compound & space group & case & theory & remark & result & experiment \\
\hline
cubic intermetallic ZrFeCo4 & F-43m & - & HSE06 & - & magnetic moment per atom 1.5 Bohr magnetons per atom & - \\
tetragonal intermetallic Pd12AuSn3 & P4/mmm & -1% strain applied along the [001] axis & PET-OMat-S (machine-learned potential) & - & strain energy 0.377 meV per atom; uniaxial normal stress (compression negative) -0.730 GPa & - \\
Co2Zn2AlSn & Amm2 & - & r2SCAN & - & volume per atom 16 Å3/atom & - \\
Pd3GeSe5 & R3 & - & SevenNet-0 (machine-learned potential) & - & enthalpy of formation -0.3 eV/atom & - \\
Ba4As2S & Fd-3m & - & PET-OMAD-S (machine-learned potential) & - & lowest optical phonon frequency at Γ (imaginary shown as negative) 28.18 cm^-1 & - \\
cubic intermetallic ZrCu4Mg & F-43m & - & HSE12 & - & Hill-averaged Poisson ratio 0.292; longitudinal sound speed in the polycrystalline material 5.123 km s⁻¹; S-wave velocity of the polycrystalline material 2.776 km s⁻¹; Debye temperature (elastic) 376.3 K & - \\
tetragonal rubidium manganese iodide Rb2MnI4 & I4/mmm & - & MACE-MPA-0 (machine-learned potential) & not the ground state & enthalpy of formation -1.2 eV/atom & - \\
SrNiSO6 & P312 & +0.5% biaxial strain in the (0001) plane & r2SCAN & - & directional harmonic mean hole mass ⟨1/m_h*⟩⁻¹ 2.584 m_e; strain energy 0.473 meV per atom; average in-plane stress (σ_xx + σ_yy)/2 (tensile > 0) 1.657 GPa & - \\
rock-salt gallium telluride & Fm-3m & under 4 GPa pressure & HSE06 & - & calculated band gap E_g 0.0 eV & GaTe (C2/m) at ambient pressure: band gap 1.69 eV \\
tetragonal intermetallic Nb3Co4Al & P4/mmm & - & SCAN & doubtful: it includes the strain energy of another functional's geometry & enthalpy of formation -0.2 eV/atom & - \\
tetragonal titanium tin selenide TiSnSe & P4/nmm & - & PET-OMAD-S (machine-learned potential) & - & stiffness matrix element C44 31.60 GPa; Hill-averaged Poisson ratio 0.292; longitudinal sound speed in the polycrystalline material 4.788 km s⁻¹; S-wave velocity of the polycrystalline material 2.596 km s⁻¹; Debye temperature (elastic) 319.3 K & - \\
orthorhombic copper iridium tin selenide CuIrSnSe4 & Imma & - & MACE-MPA-0 (machine-learned potential) & - & volume per atom 22 Å3/atom & - \\